Compound; Symmetry; Case; Functional; Remark; Result; measured
Se; Pm-3m; at 1.5 GPa; WC; -; "density of states N(E) averaged over approximately EF ± 0.2 eV 0.471 states/eV per atom; average electron speed at the Fermi level 16.65 10⁵ m/s"; -
O11Sb4Ta2; #2; biaxial ε∥ = +3%, (001) plane; r²SCANh; -; calculated band-gap energy 3.8 eV; -
RuBi2; Fm-3m; -; DFT-HSE06; -; calculated band-gap energy 0.0 eV; -
Ag4MoNi3; #160; -; N12; -; "density of states N(E) averaged over approximately EF ± 0.2 eV 0.935 states/eV per atom; spin polarization near the Fermi level -27.88 %; largest single-site spin moment (m_max) 0.441 Bohr magnetons"; -
GdS2; P21/c; -; DFT-r2SCAN; -; net magnetization 2.3 Bohr magnetons per atom; -
NpPd2Si2; #139; -; WC; not the ground state; "density of states N(E) averaged over approximately EF ± 0.2 eV 1.822 states/eV per atom; spin polarization near the Fermi level 61.55 %; largest single-site spin moment (m_max) 3.387 Bohr magnetons"; -
CaLa2O4; #227; -; DFT-HSE06; -; calculated band-gap energy 5.3 eV; -
MoSe6Te2W3; #25; shear strain of +6.75% between the [010] and [001] directions; GW (G0W0 from PBE); -; calculated band-gap energy 1.2 eV; -
CoNi4Pt5; #123; -; EAM (force field); without LO-TO splitting; highest-frequency Γ mode without LO–TO splitting 245 cm^-1; -
Ag6AsO8P; #146; biaxial ε∥ = -1.5%, (10-10) plane; GW (G0W0 from PBE); -; calculated lowest direct bandgap 1.499 eV; -
PbFCl-type lanthanum fluoride sulfide; -; -; M08-HX; -; "calculated lowest direct bandgap 4.336 eV; median optical transition energy 9.641 eV"; optical gap 2.8 eV (at an unstated temperature)
C2H18ZnN2O12S2; #2; under an applied pressure of 1 GPa; r²SCAN+rVV10+SOC; -; atomic volume 8 Å3/atom; -